Computed values

At the r²SCAN+rVV10 level, LiPS4 [C2/m, monoclinic] shows a volume of 23.6 Å³ per atom. According to r²SCAN, BaSb2Te2S2 [P-1, triclinic] has a volume of 34.7 Å³ per atom. According to r²SCAN, Sr2Mn2CuAs3 [P63/mmc, hexagonal] has a volume of 22.9 Å³ per atom. At the r²SCAN level, RbLaMo2O8 [P4/nnc, tetragonal] shows a volume of 16.4 Å³ per atom. According to PBEsol, BaBe2SiP [I4mm, tetragonal] has a volume of 17.9 Å³ per atom. At the r²SCAN+rVV10 level, CrOBr2 [Immm, orthorhombic] shows a volume of 20.1 Å³ per atom. At the vdW-DF-cx level, Ge5Te4I2 [C2, monoclinic] shows a volume of 28.8 Å³ per atom. At the r²SCAN level, zincospiroffite (Zn2Te3O8) shows a volume of 14.8 Å³ per atom. Experiment gives Zn2Te3O8 (C2/c) a volume of 14.82 Å³/atom (diffraction). According to r²SCAN+rVV10, Na2ThSb2 [P-3m1] has a volume of 31.3 Å³ per atom. According to r²SCAN, corundum-type Mg4Ta2O9 has a volume of 10.8 Å³ per atom. Experiment gives Mg4Ta2O9 (P-3c1) a volume of 10.82 Å³/atom (diffraction). According to r²SCAN+rVV10, BaMgSb2 [P21/m, monoclinic] has a volume of 32.4 Å³ per atom. At the r²SCAN level, SrCd2In [I4/mcm, tetragonal] shows a volume of 28.1 Å³ per atom. At the r²SCAN level, MgRu2Al2 [I4/mmm, tetragonal] shows a volume of 14.4 Å³ per atom. According to HSE06, GaAlSnO5 [C2/m, monoclinic] has a volume of 12.1 Å³ per atom. According to PBEsol, Sr4Cu3Ga [P-6m2, hexagonal] has a volume of 30.9 Å³ per atom. At the r²SCAN level, MgTi4C2S [P63/mmc, hexagonal] shows a volume of 14.0 Å³ per atom. At the r²SCAN+rVV10 level, Zn4Sb2S7 [Imm2, orthorhombic] shows a volume of 22.8 Å³ per atom. At the rev-vdW-DF2 level, LaSbSe [P4/nmm] shows a volume of 27.9 Å³ per atom. According to r²SCAN, CuHgS2 [I-42d] has a volume of 21.2 Å³ per atom. At the r²SCAN+rVV10 level, NaAsF6 [R-3] shows a volume of 12.7 Å³ per atom. At the r²SCAN level, Cs4MgZnO4 [I222, orthorhombic] shows a volume of 22.9 Å³ per atom. At the r²SCAN+rVV10 level, SiH2 [Pnma, orthorhombic] shows a volume of 12.9 Å³ per atom. At the r²SCAN level, Li2Se [P4/nmm, tetragonal] shows a volume of 17.0 Å³ per atom. In experiments on Li2Se (Fm-3m), the volume is 18.05 Å³/atom (diffraction). At the r²SCAN level, CoP2 [Pa-3] shows a volume of 13.2 Å³ per atom. According to rev-vdW-DF2, BiGeI [R-3m, rhombohedral] has a volume of 38.8 Å³ per atom. According to r²SCAN+rVV10, CaGa2O2Se2 [P-3m1] has a volume of 19.4 Å³ per atom. According to r²SCAN, CsZn4Sb3 [R-3m, rhombohedral] has a volume of 28.4 Å³ per atom. According to optB86b-vdW, TeSe2 [R-3m, rhombohedral] has a volume of 27.9 Å³ per atom. According to r²SCAN, Ge2SiTe3 [P3m1, trigonal] has a volume of 27.1 Å³ per atom. At the r²SCAN+D4 level, LiAs [P3221, trigonal] shows a volume of 17.9 Å³ per atom. Experimentally, LiAs (P21/c) has a volume of 18.01 Å³/atom (diffraction). At the r²SCAN+rVV10 level, LiPb2Br5 [Pbam, orthorhombic] shows a volume of 28.2 Å³ per atom. At the r²SCAN level, Li2CuAlAs2 [P-4m2, tetragonal] shows a volume of 16.5 Å³ per atom.